First-principles data

K2Li4UO6 [P-3m1] by GAM -> volume 14.4 Å³ per atom [lab value: volume = 13.64 Å³/atom (diffraction)]
Pd$_2$CuSn [P4/mmm], at 4 GPa by DFT-PBEsol (remark: without LO-TO splitting) -> highest zone-center phonon frequency 220 cm⁻¹
Ba$_2$CdF$_6$ [I4/mmm] by HSEsol -> calculated band gap 5.87 eV
NiAu5In4 [C2/m] by DFT-PBEsol -> calculated band gap 0.00 eV
Mo2SSe3 [P3m1] by DFT (LDA) -> volume 18.7 Å³ per atom
Sn$_2$PtSe$_6$ [C2/m], +1% biaxial strain in the (001) plane by hybrid DFT (HSE06) -> calculated band gap 1.00 eV
CrPt$_7$ [Fm-3m] by OFR2 -> density of states within about 0.2 eV of the Fermi level 1.452 states/eV per atom, largest spin moment on one atom 3.185 μB
Sr2SnI6 [R-3m] by rev-vdW-DF2 -> mean electron effective mass 0.40 electron masses